DFT results

[rev-vdW-DF2] HfSnS2Se2 (space group P-3m1), -1.5% biaxial strain in the (0001) plane, other dimensions held: calculated band gap = 0.00 eV
[HISS] Al3As6Ga2Tl (space group No. 156): calculated band gap = 1.17 eV
[LDA+SOC] Lu2C (space group P-3m1): calculated band gap = 0.00 eV
[DD-PBE0] SrMgO2 (space group P4/nmm), on the lattice of BaMgO2: calculated band gap = 5.23 eV
[HSE06+D3(BJ)] Sb2Se2Te (space group No. 160), ε = +1% along [0001], all other strain components zero: calculated band gap = 0.49 eV
[DFT-HSE06] InPd3 (space group No. 221), (111)-plane biaxial strain: +1.5%, cell clamped out of plane: calculated band gap = 0.00 eV
[DFT-HSE06] KNa2TlBr3Cl (space group Pm): calculated band gap = 4.44 eV
[BLYP] LaSbSn2 (space group No. 123): calculated band gap = 0.00 eV
[r2SCAN0] F6GaLa (space group No. 148): calculated band gap = 10.26 eV
[DFT-r2SCAN] GeIrTa (space group No. 216), in the unit cell of TaIrSi: calculated band gap = 1.16 eV [expt.: unstrained GeIrTa (cubic half-Heusler (LiAlSi-type), F-43m): band gap 1.64 eV (ceramic, 300 K, UV-vis diffuse reflectance)]
[rSCAN] Ta4Mo5 (space group P-3m1): calculated band gap = 0.00 eV
[DSH] MgTiO3 (space group R32): calculated band gap = 4.35 eV [expt.: MgTiO3 (R-3): band gap 3.7 eV (298 K)]
[DFT-PBEsol] CdOSrTe (space group No. 36): calculated band gap = 1.23 eV
[DFT-HSE06] SSe2Zn3 (space group No. 36): calculated band gap = 2.88 eV
[HSEsol] Hf2N6NbZr3 (space group No. 156): calculated band gap = 0.00 eV
[DD-r2SCANH] coesite (silica) (space group No. 15), under biaxial strain of -1.2% in the (100) plane: calculated band gap = 10.32 eV [expt.: unstrained SiO2 (amorphous, fused silica): band gap 8.9 eV]
[DFT-PBEsol] SrHfV2O8 (space group C2/m), +1.5% uniaxial strain along [001]: calculated band gap = 3.04 eV
[DFT-HSE06] Ca4Fe (space group Pm-3m), on the lattice of Ca4Pt: calculated band gap = 0.00 eV
[SG4] Ga5AlN6 (space group P3m1): calculated band gap = 1.92 eV
[r2SCAN+rVV10] BaAl2O4 (space group P6322), +1.5% uniaxial strain along [1-100], other dimensions held: calculated band gap = 4.36 eV [expt.: BaAl2O4 (P63): optical gap 6.5 eV (roughly, at 10 K, by ultraviolet excitation spectroscopy, on a powder)]
[DFT-HSE06] CoRuScZr (space group No. 99), (100)-plane biaxial strain: +2.4%, cell clamped out of plane: calculated band gap = 0.00 eV
[DFT-r2SCAN] In2N5Sc2Y (space group No. 166): calculated band gap = 1.11 eV
[DFT-HSE06] Sr2MnO4 (space group I4/mmm), +1.2% biaxial strain in the (100) plane (remark: not the ground state): calculated band gap = 1.13 eV
[DFT-HSE06] AlAsGa3N2P (space group No. 8): calculated band gap = 0.00 eV